First-principles data

Within HSEsol, a 2D sheet of BiSb3SeTe5 (remark: doubtful) is found to have an electron affinity of 4.29 eV. Within DFT-PBE, Zn2GeSiN4 (Pc, #7) is found to have a hole mass (harmonic mean over directions) of 0.697 m_e. Within HSEsol, manganese telluride (P63/mmc, #194) (+2% uniaxial strain along [11-20]) (remark: not the ground state) is found to have a theoretical band gap of 0.00 eV. Experimentally, MnTe (P63/mmc) has a band gap of 1.3 eV (roughly, an indirect gap, at liquid-helium temperature, on a bulk sample). Mg3PAs (Cmme) (-2% biaxial strain in the (100) plane) was studied in HSE06@PBE, where its theoretical smallest direct gap equals 1.491 eV. Within DFT-r2SCAN, Cs4Ge3S3 (Fmm2, #42) (at 1 GPa) is found to have a longest distance from S to its first shell of neighbours of 2.498 Å and a change in volume of -5.306 %. Within AM05, cubic germanium selenide (at 1 GPa) is found to have a volume of 22.1 Å³ per atom. Experimentally, GeSe (Pnma) at ambient pressure has a volume of 22.57 Å³/atom (diffraction). Within DFT-PBEsol, Cd3Hg3Zn2Se8 (Cmm2) (+2.4% biaxial strain in the (001) plane) is found to have an energy relative to the unstrained cell of 4.074 meV/atom and a mean in-plane stress, positive in tension of 1.038 GPa. InSc3N4 (R-3m, #166) was studied in DFT-PBEsol (remark: without LO-TO splitting), where its top optical phonon equals 634 cm⁻¹. Co3RuSi4 (R3, #146) was studied in DFT-PBE, where its net moment equals 0.12 μB per atom. Within vdW-DF-cx, RuPtPdNi (Pmmm) (on the lattice of FePtPdNi) is found to have a net moment of 0.00 μB per atom. Within DFT-PBE, W3GeSi5 (Fmm2, #42) is found to have a lattice constant a of 4.597 Å, a lattice constant b of 13.79 Å, a lattice constant c of 7.934 Å, a density of 10.10 g/cm³ and a mean distance to the nearest neighbour of 2.611 Å. Within DFT-PBEsol, NbTaC2 (R-3m, #166) is found to have a density of states within about 0.2 eV of the Fermi level of 0.352 states/eV per atom. Within DFT (LDA), V2CN (R-3m, #166) is found to have a density of states within about 0.2 eV of the Fermi level of 0.569 states/eV per atom and a mean Fermi velocity of 3.632 10⁵ m/s. Within DFT-HSE06, a sheet of Mo2SeTe3 (+0.5% uniaxial strain along a shortest lattice vector) is found to have a theoretical band gap of 1.63 eV. Sn2Fe6Ti3C (P-3m1, #164) was studied in PET-OMat-S (machine-learned potential), where its elastic constant C44 equals 60.69 GPa. Ta3NbC4 (Cmmm) was studied in PW91 (remark: doubtful: it includes the strain energy of another functional's geometry), where its energy of formation equals -0.64 eV per atom.